Formula	Symmetry	Case	Theory	Remark	Result	expt.
barium copper oxide (BaCu2O2)	I41/amd	-	DFT (PBEsol)	-	C44 16.69 GPa; ν (Hill average) 0.370; polycrystalline longitudinal sound velocity 4.157 km s⁻¹; polycrystalline transverse sound velocity 1.889 km s⁻¹; elastic-constant Debye temperature T_D 251.3 K	-
sodium strontium arsenide (Na4SrAs2)	R-3m	-	r²SCAN+SOC	-	average volume per atom 25.4 Å^3/atom	-
RbKAuSb	Ama2	-	r²SCAN-L	-	m_e* 0.44 mₑ	-
BaMoSe4	I41/a	-	PET-OMAD-S (machine-learned potential)	without LO-TO splitting	maximum zone-center phonon frequency (no LO-TO splitting) 358 cm-1	-
Zr-Ag-Sn compound ZrAgSn	F-43m	-	PET-OMat-S (machine-learned potential)	-	Hill-averaged shear modulus G_H 31.68 GPa; Hill Young's modulus E_H 85.24 GPa; C11 119.7 GPa; C12 77.93 GPa; C44 41.92 GPa; ν (Hill average) 0.345	-
lithium yttrium palladium silicide (LiYPdSi)	F-43m	-	r2SCAN meta-GGA	-	calculated minimum direct band gap 1.038 eV	-
Cu3AsSe4	P-43m	at 0.5 GPa	DFT (PBEsol)	without LO-TO splitting	maximum zone-center phonon frequency (no LO-TO splitting) 222 cm-1	-
Ba3ZnN2O	P4/mmm	-	r2SCAN meta-GGA	-	unit-cell parameter a 4.105 Å; c 9.178 Å; crystal density 5.596 g/cm3; nearest-neighbor distance averaged over all atoms 2.286 Å	-
AlIn2BAs4	Amm2	at 4 GPa	DFT (PBEsol)	-	average volume per atom 21.6 Å^3/atom	-
gallium aluminum indium nitride (Ga2Al5InN8)	Pm	-	r2SCAN meta-GGA	-	average ε_∞ 4.787; long-wavelength index of refraction (isotropic average) 2.188	-
cobalt platinum oxide (CoPt3O6)	Cmmm	at 4 GPa	r²SCANh	not the ground state	average volume per atom 10.8 Å^3/atom	-
α-CF4	C2/c	-	HSE06+D3	without LO-TO splitting	maximum zone-center phonon frequency (no LO-TO splitting) 1333 cm-1	-
AgNCO	P21/m	-3% uniaxial strain along [100]	PET-MAD-S 1.6+D3(BJ) (machine-learned potential)	without LO-TO splitting	maximum zone-center phonon frequency (no LO-TO splitting) 2218 cm-1	unstrained AgNCO (P21/m): highest zone-centre phonon = 2152 cm⁻¹ (powder, FT-IR absorption)
Mg3BN3	P63/m	-	HSE06 hybrid DFT	-	calculated minimum direct band gap 3.776 eV	-
Rb2P5N	Fmmm	-	r2SCAN meta-GGA	doubtful	total (electronic + ionic) dielectric constant 7.7	-
scheelite LuNbO4	I41/a	+0.5% biaxial strain in the (001) plane	DFT (PBEsol)	-	elastic strain energy 0.661 meV/atom; mean in-plane stress (negative in compression) 1.801 GPa	-
Zn3Se2Te	Imm2	+1.5% biaxial strain in the (001) plane	DFT (PBEsol)	-	average volume per atom 24.4 Å^3/atom	-
W2NbSb	P42/mmc	on the lattice of Ta2NbSb	r2SCAN meta-GGA	-	ab-plane electron-phonon resistivity at 300 K 30.95 μΩ cm; phonon resistivity ρ_ph parallel to c at T = 300 K 32.71 μΩ cm; electron-phonon coupling constant λ 0.717; electronic MFP λ_e (T = 300 K) 3.629 nm	-
Cd3Al2Se6	R3	-	HSE06 hybrid DFT	-	calculated E_gap 2.40 eV	-
tin bismuth selenide (SnBiSe3)	R-3	-	rev-vdW-DF2	-	average volume per atom 30.2 Å^3/atom	-
Ta-Mn compound TaMn	Pm-3m	-	SCAN+rVV10	-	average DOS within approximately ±0.2 eV of the Fermi level 0.231 states/eV per atom; average electron speed at the Fermi level 7.616 10⁵ m/s	-
Na6S2Se	I4/mmm	-	DFT (PBEsol)	-	m_e* 0.26 mₑ	-
rubidium potassium sulfide (RbKS)	F-43m	-	HLE17	-	m_e* 0.43 mₑ	-
RbCdInCl6	P312	-	r2SCAN meta-GGA	-	average volume per atom 31.7 Å^3/atom	-